First-principles data

Compound & Space group & Case & Method & Remark & Result & experiment \\
\hline
BAlN$_2$ & P$\bar{4}$m2 & (001) biaxial strain, ε = -1% & PBEsol & - & ε$_{zz}$ (z normal to the (001) plane) 0.662 % & - \\
ordered CdS$_{0.5}$Te$_{0.5}$ & Cm & - & HSE06 & - & theoretical E$_g$^dir 1.019 eV & - \\
ordered In$_{0.125}$Ga$_{0.5}$Al$_{0.375}$N & Cm & uniaxially strained by +3% along [001] & HSE06@PBE & - & theoretical E$_g$^dir 2.723 eV & - \\
LuSi$_2$NbO$_8$ & I$\bar{4}$m2 & - & MACE-MPA-0 (machine-learned potential) & - & cell volume per atom 11.2 Å^3/atom & - \\
Fe$_2$CoNi & P4/mmm & - & LDA & - & magnetization M 2.04 Bohr magnetons per atom & - \\
SnSi2 & I-4m2 & -0.8% biaxial strain in the (110) plane & LDA & - & lowest optical phonon frequency at Γ (imaginary shown as negative) 66.89 cm-1 & - \\
ordered AlW$_{0.5}$Mo$_{0.5}$ & C2/m & (001) biaxial strain, ε = +2% & PBEsol & - & cell volume per atom 15.4 Å^3/atom & - \\
CsCl-type ZnLa & Pm$\bar{3}$m & - & PBEsol & without LO-TO splitting & maximum zone-center phonon frequency (no LO-TO splitting) 122 cm-1 & - \\
KMgAs & P4/nmm & - & PBE & without LO-TO splitting & maximum zone-center phonon frequency (no LO-TO splitting) 290 cm-1 & - \\
ordered Ge$_{1.5}$Si$_{1.5}$N$_4$ & P$\bar{6}$ & (0001) biaxial strain, ε = +0.5% & MS2 & - & theoretical band gap E$_g$ 3.24 eV & - \\
ZrTi$_2$S$_6$ & - & isolated sheet & r2SCAN+rVV10 & - & conduction band minimum below the vacuum level 5.70 eV & - \\
Mo$_3$Ir & Pm$\bar{3}$n & - & PBEsol & - & theoretical band gap E$_g$ 0.00 eV & band gap = 0 eV (a metal, no gap) \\
TiV$_4$Si$_3$ & I4/mcm & (001) biaxial strain, ε = +3% & PBE & - & strain energy 28.28 meV/atom; avg. in-plane stress (+ = tension) 10.90 GPa & - \\
MoTe$_2$ & - & isolated sheet, ε = +6% along the shortest lattice translation, zero transverse strain & PBE & - & avg. NN distance r$_{NN}$ 2.771 Å; thickness excluding van der Waals radii 4.095 Å; min. Te–1NN distance 2.729 Å; longest center-to-vertex distance in the Te coordination polyhedron 2.867 Å & - \\
ordered Sn$_{0.5}$Si$_{0.5}$O$_2$ & Cmmm & (001) biaxial strain, ε = -1.5% & rev-vdW-DF2 & - & cell volume per atom 10.1 Å^3/atom & - \\
Fe$_3$PdNi$_2$ & C2/m & - & r2SCAN & - & magnetization M 1.71 Bohr magnetons per atom & - \\
Pd$_3$Sn$_2$Bi$_2$ & Cm & at p = 9 GPa & PBEsol & - & cell volume per atom 20.1 Å^3/atom & - \\
Nb2WMoS8 & Pmm2 & - & GFN1-xTB (tight binding) & doubtful: this method may have relaxed the cell to another structure than the given one & density of states N(E) averaged over approximately E$_F$ ± 0.4 eV 0.561 states/eV per atom & - \\
CrMnSb$_2$ & Pnnm & - & SevenNet-l3i5 (machine-learned potential) & without LO-TO splitting & maximum zone-center phonon frequency (no LO-TO splitting) 202 cm-1 & - \\
CoSe & P6$_3$/mmc & uniaxially strained by -1.2% along [0001] & PBE & doubtful & avg. Fermi velocity v$_F$ 3.291 10⁵ m/s & - \\
In6Sb5Bi & P-4m2 & - & PET-OMAD-S (machine-learned potential) & - & enthalpy of formation -0.05 eV/atom & - \\
Ta$_3$AlC & Pm$\bar{3}$m & - & revPBE & - & density of states N(E) averaged over approximately E$_F$ ± 0.2 eV 1.343 states/eV per atom & - \\
Ir2NiSi6 & Immm & - & RPBE & doubtful: it includes the strain energy of another functional's geometry & enthalpy of formation -0.41 eV/atom & - \\
VSnS$_2$Se$_2$ & - & isolated sheet & PBE & - & density of states N(E) averaged over approximately E$_F$ ± 0.2 eV 0.442 states/eV per atom & - \\